| Formula | Symmetry | Case | Theory | Remark | ω_max(Γ) [cm-1] | experiment |
|---|---|---|---|---|---|---|
| trigonal Sc2LaNS2 | P-3m1 | - | r²SCAN | without LO-TO splitting | 422 | - |
| rhombohedral Pt3Si2 | R-3m | - | MACE-MPA-0 (machine-learned potential) | without LO-TO splitting | 460 | - |
| MoO3-II | P21/m | +3% biaxial strain in the (001) plane | rVV10 | without LO-TO splitting | 986 | unstrained MoO3 (α, orthorhombic, Pnma): highest zone-centre phonon = 995 cm⁻¹ (powder, Raman-active modes only, Raman scattering) |
| ZrO2 | Pca21 | -0.5% biaxial strain in the (010) plane | r²SCAN | without LO-TO splitting | 725 | unstrained ZrO2 (monoclinic, P21/c): highest zone-centre phonon = 757 cm⁻¹ (highest Raman-active mode, Raman spectroscopy) |
| Cs2Ag2ZrS3Se | P1 | - | r²SCAN | without LO-TO splitting | 367 | - |
| Co2Fe | C2/c | +1.2% uniaxial strain along [010] | GGA-PBEsol | without LO-TO splitting | 309 | - |
| orthorhombic Li2ZnSiS4 | Pmn21 | - | SevenNet-l3i5 (machine-learned potential) | without LO-TO splitting | 509 | - |
| SrInP | P3m1 | - | GGA-PBEsol | without LO-TO splitting | 244 | - |
| trigonal Al2Mg2S3Te2 | P-3m1 | ε_biax = -2.4% in the (0001) plane, all other strains zero | rVV10 | without LO-TO splitting | 552 | - |
| monoclinic Ga2In2PSb3 | Cm | at 3 GPa | GGA-PBEsol | without LO-TO splitting | 353 | - |
| Ca2Ta2O7 | Fd-3m | -4.5% uniaxial strain along [111], other dimensions held | r²SCAN | without LO-TO splitting | 985 | - |
| SnSSe | P21/m | - | rVV10 | without LO-TO splitting | 281 | - |
| Sr2MgSb2 | Cmc21 | -2.4% uniaxial strain along [001] | PET-MAD-S 1.6 (machine-learned potential) | without LO-TO splitting | 253 | - |
| Rb2SnHg2Te4 | C2/m | - | PET-OMAD-S (machine-learned potential) | without LO-TO splitting | 141 | - |
| cubic SnCaSr | F-43m | - | HSE | without LO-TO splitting | 150 | - |
| cubic GaAs | - | +1.5% shear deformation between [110] and [001] | r²SCAN | without LO-TO splitting | 268 | unstrained GaAs (F-43m): highest zone-centre phonon = 268.2 cm⁻¹ (far-infrared ellipsometry) |